Computed values

With DFT-LDA, we obtain for Li2ZnCl2Br2 (Cmmm) (remark: doubtful) a m_h* (harmonic average over directions) of 0.821 m0.

Calculations on Si2GeSn (Fmm2) (at 1 GPa) with r²SCAN yield an a of 4.033 Å, a b-axis lattice constant of 9.650 Å, a cell length c of 10.29 Å, a theoretical density of 4.106 g/cm³, a mean nearest-neighbour distance of 2.436 Å and a minimum distance from Sn to its nearest neighbors of 2.579 Å.

With HSE, we obtain for BaAsF (Cmcm) (+1% (001) biaxial strain) an atomic volume of 24.7 Å^3/atom.

With SevenNet-0 (machine-learned potential), we obtain for quartz-type aluminum orthoarsenate an atomic volume of 14.5 Å^3/atom. In experiments on it, the volume is 13.68 Å³/atom (diffraction).

Calculations on CsRbThBaS4 (P2/m) with mBEEF yield an average electron effective mass of 0.78 m0.

With PET-MAD-S 1.6 (machine-learned potential), we obtain for ordered CdS0.8Te0.2 (R3m) a c44 of 12.96 GPa, an isotropic Poisson ratio (VRH) of 0.376, a polycrystalline longitudinal elastic wave velocity v_l of 3.848 km/s, an aggregate shear-wave velocity V_S of 1.718 km/s and an elastic-constant Debye temperature T_D of 192.1 K.

Calculations on MnCuAl2 (P4/mmm) with HSE yield a wavenumber of the lowest-lying optical phonon at the Brillouin zone centre (negative if imaginary) of 151.5 cm⁻¹.

Calculations on Sc2ZrAl6 (P6/mmm) with revTPSS yield an electronic density of states near the Fermi level (within about 0.2 eV) of 0.340 states/eV per atom.

With r²SCAN, we obtain for CdSe (Fm-3m) (-2.4% biaxial strain in the (110) plane) an electronic density of states near the Fermi level (within about 0.2 eV) of 0.154 states/eV per atom, a Fermi-surface average of v_F of 3.235 10⁵ m/s, a total energy per atom referenced to zero strain of 10.42 meV/atom and an avg. in-plane stress (+ = tension) of -3.095 GPa.

With MACE-MPA-0 (machine-learned potential), we obtain for delafossite copper(I) gallium oxide (+1.6% [0001] uniaxial strain) an atomic volume of 11.6 Å^3/atom. Experiment gives unstrained CuGaO2 (R-3m) a volume of 11.32 Å³/atom (diffraction).

With mBJ, we obtain for platinum(II) sulfate (I-4) (remark: doubtful) a m_h* (harmonic average over directions) of 3.415 m0.

With optB86b-vdW, we obtain for LaPd2Sn (R-3m) a ΔE_f of -0.84 eV atom⁻¹.